DFT results

With HSE06, we obtain for the (100) surface of Y3Pd (space group Pnma) (7.0 Å film) a theoretical band-gap energy of 0.00 eV. When bulk Y3Pd (Pnma) is measured, the band gap is 0 eV (metallic, no gap).
Calculations on a (110)-oriented slab of Sc2RuIr (approximately 9 Å thick) with BEEF-vdW yield a N(E) within ~0.2 eV of E_F of 0.844 states/eV per atom.
With MEAM (force field), we obtain for the (10-11) surface of rhombohedral V5Co8 (space group R-3m) (7.8 Å slab) a specific surface energy of 2.27 J/m^2.
Calculations on the (1 0 0) surface of tetragonal BaCaPb (space group P4/nmm) (10.5 Å slab) with N12-SX yield an ionization energy of 2.40 eV.
Calculations on the (0 0 1) surface of tetragonal TiNbAu (space group P4/nmm) (9.2 Å slab) with HSE06 yield a N(E) within ~0.2 eV of E_F of 0.991 states/eV per atom.
Calculations on the (10-10) surface of trigonal Pb2Sn4S3Se3 (space group P-3m1) (10.8 Å slab) with PBEsol yield an ionization energy of 4.65 eV.
With PET-OMAD-S+D3(BJ) (machine-learned potential), we obtain for the (1 0 0) surface of tetragonal Cd5S2Se3 (space group I-4m2) (8.5 Å slab) a specific surface energy of 0.58 J/m^2.
With r²SCAN, we obtain for N substituting for B (N_B) in tetragonal Mg2Sc2Ir4B (space group I4/mmm) (sublattice concentration 1/4) a lattice parameter a of 6.009 Å, a c-axis length of 7.510 Å, a mean distance between the dopant and its 6 nearest neighbours of 2.082 Å and a relative change in volume per atom of -0.635 %.
Calculations on a neutral Hg vacancy in CdHg2S3 (space group Cm) (30-atom cell) with PBEsol yield an average outward relaxation of the first-neighbor shell around the defect of -0.168 Å and a largest host-atom relaxation distance of 0.175 Å.
With PBEsol, we obtain for Cs substituting for Ba (Cs_Ba) in monoclinic BaYMnS4 (space group P21/m) (sublattice concentration 1/4) a substitutional energy of 2.50 eV.
With HSEsol, we obtain for S substituting for C (S_C) in tetragonal Y2RuAgC (space group P4/mmm) (sublattice concentration 1/6) a N(E) within ~0.4 eV of E_F of 0.339 states/eV per atom.
With HSEsol, we obtain for the (1 0 0) surface of tetragonal IrSn4 (space group P4/nbm) (12.7 Å slab) a theoretical band-gap energy of 0.00 eV. In experiments on bulk IrSn4 (I41/acd), the band gap is 0 eV (a metal, no gap).
With HSE06, we obtain for Au substituting for Ni (Au_Ni) (6-fold site) in trigonal LaNiIn (space group P31m) (sublattice concentration 1/9) a N(E) within ~0.4 eV of E_F of 0.543 states/eV per atom.
With MACE-MPA-0 (machine-learned potential), we obtain for Mo substituting for vanadium (Mo_V) in A15 V3Pd (sublattice concentration 1/24) a substitutional energy of 0.13 eV.
Calculations on HfZrTiTe3Se3 (space group Cm) with r2SCAN+D3(BJ) yield a volume per atom of 27.1 Å³ per atom.
With r²SCAN, we obtain for a neutral Sb-on-In antisite (Sb_In) in orthorhombic InGa3P3Sb (space group Pmm2) (32-atom cell, chemical potentials of the pure elements) a ΔE_f of 1.66 eV.